MACE-MPA-0 (machine-learned potential) predicts that CuPt-ordered InAs<sub>0.5</sub>Sb<sub>0.5</sub> has an energy of formation of -0.2 eV per atom.

PBEsol predicts that Ti<sub>4</sub>Cu<sub>2</sub>O (F-43m) has an energy of formation of -0.8 eV per atom.

PBE gives a free-standing 2D crystal of ordered W<sub>0.25</sub>Mo<sub>0.75</sub>S<sub>2</sub> (Pm) (1L) (remark: doubtful: it includes the strain energy of another functional's geometry) an energy of formation of -0.9 eV per atom.

PBE predicts that HfSn<sub>3</sub>O<sub>8</sub> (C2/m) has an energy of formation of -2.0 eV per atom.

PBE gives ordered Hf<sub>0.5</sub>Zr<sub>0.5</sub>N (P-6m2) (remark: doubtful: it includes the strain energy of another functional's geometry) an energy of formation of -1.8 eV per atom.

Measurements on MoTe2 (P21/m) find a formation enthalpy of -84 kJ/mol (powder, 298.15 K, quoted from O'Hare and Hope). PET-OMAD-S (machine-learned potential) gives MoTe<sub>2</sub> (P2<sub>1</sub>/m) (remark: doubtful: it includes the strain energy of another functional's geometry) an energy of formation of -0.2 eV per atom.

LDA predicts that Cs<sub>3</sub>AgO (P6<sub>3</sub>/mmc) has an energy of formation of -0.7 eV per atom.

SCAN predicts that HfTa<sub>2</sub>Mo<sub>2</sub>WC<sub>6</sub> (Pm) (remark: doubtful: it includes the strain energy of another functional's geometry) has an energy of formation of -0.3 eV per atom.